1. trigonal GST-147: HSE03 (remark: doubtful: the step to a band edge, which was taken from another method's bands, may not hold here) calculated bandgap 0.3 eV; vs experimental value: GeSb4Te7 (amorphous): optical gap 0.5 eV (film, optical transmission)
2. GeBiSbTe₄, 2D slab, +0.5% biaxial strain in its plane: PBE calculated bandgap 0.3 eV
3. NbMnPb₂Si₂ (space group C2/m, no. 12): optB88-vdW (remark: doubtful: it includes the strain energy of another functional's geometry) formation energy 0.4 eV per atom
4. zinc-blende ZnS: PBE mean atomic volume 20 Å³/atom; vs experimental value: volume 19.09 Å³/atom (diffraction)
5. Tl₂Se (thallium(I) selenide), 2D slab: WC average in-plane Young's modulus of the sheet 10.03 N/m
6. ReMoSe₄ (space group P6̄m2, no. 187): SevenNet-l3i5 (machine-learned potential) (remark: doubtful: it includes the strain energy of another functional's geometry) formation energy -0.4 eV per atom
7. In₂PBi (space group P3m1, no. 156): PBEsol mean atomic volume 31 Å³/atom
8. Ni₆BSi₂ (space group P6̄2m, no. 189): SevenNet-l3i5 (machine-learned potential) formation energy -0.5 eV per atom
9. Ga₃AlAs₂P₂ (space group Cm, no. 8): SevenNet-0 (machine-learned potential) (remark: without LO-TO splitting) highest-frequency Γ mode without LO–TO splitting 383 cm⁻¹
10. CdO (cadmium oxide), 2D slab, +2.4% biaxial strain in its plane: PBE+D3(BJ) frequency of the highest optical mode at Γ in the computed cell 435.9 cm⁻¹, strain energy E_s 13.60 meV/atom, average in-plane stress (tensile positive) 1.696 N/m
11. Be₃La₂P₄ (space group P6̄m2, no. 187): PBEsol mean atomic volume 22 Å³/atom
12. ZrMoCu6 (space group Pmm2): MACE-MPA-0 (machine-learned potential) mean atomic volume 14 Å³/atom
13. SnZn2O3 (space group P3m1): MACE-MPA-0 (machine-learned potential) mean atomic volume 14 Å³/atom
14. BaTiSi₃O₉ (space group P6̄c2, no. 188), -1% biaxial strain in the (10-10) plane: PET-OMat-S (machine-learned potential) strain energy E_s 1.846 meV/atom, mean in-plane stress σ_∥ (positive = tensile) -2.151 GPa
15. Ga₂AlN₃ (space group P3m1, no. 156): PET-OMAD-S+D3(BJ) (machine-learned potential) mean atomic volume 11 Å³/atom
16. MnFeNi2 (space group P4/mmm): r²SCAN electronic DOS in a window of about ±0.2 eV centered on the Fermi energy 0.539 states/eV per atom, avg. Fermi velocity v_F 4.834 10⁵ m/s, spin polarisation in the vicinity of the Fermi level -48.53 %, largest atomic spin magnetic moment 3.681 μ_B
17. cubic Laves phase NbCr₂, +1% biaxial strain in the (111) plane: r²SCAN electronic DOS in a window of about ±0.2 eV centered on the Fermi energy 0.923 states/eV per atom
18. 4H-silicon carbide (space group P6₃mc, no. 186), +2.4% uniaxial strain along [1-100]: non-SCC DFTB (tight binding) frequency of the lowest Γ-point optical mode (negative values denote imaginary frequencies) 195.3 cm⁻¹
19. SnReSe₄ (space group P6̄m2, no. 187), -0.8% biaxial strain in the (0001) plane: rev-vdW-DF2 electronic DOS in a window of about ±0.2 eV centered on the Fermi energy 0.603 states/eV per atom, strain energy E_s 1.453 meV/atom, mean in-plane stress σ_∥ (positive = tensile) -1.208 GPa
20. In₅GaAs₂P₄ (space group P1, no. 1): PBEsol mean atomic volume 25 Å³/atom
21. KSb₂NbO₆ (space group P4mm, no. 99): PBE direction-averaged hole mass m_h (harmonic mean) 5.920 m_e
22. Tl₂Ga₂SSe₃ (space group P3m1, no. 156): r2SCAN+D3(BJ)-ATM mean atomic volume 27 Å³/atom
23. Y₂NiSiO₆ (space group P4/mmm, no. 123): PET-OMat-S (machine-learned potential) mean atomic volume 10 Å³/atom
24. LiInSeTe (space group I2₁2₁2₁, no. 24), +1.5% biaxial strain in the (001) plane: HSE06@PBE calculated bandgap 2.1 eV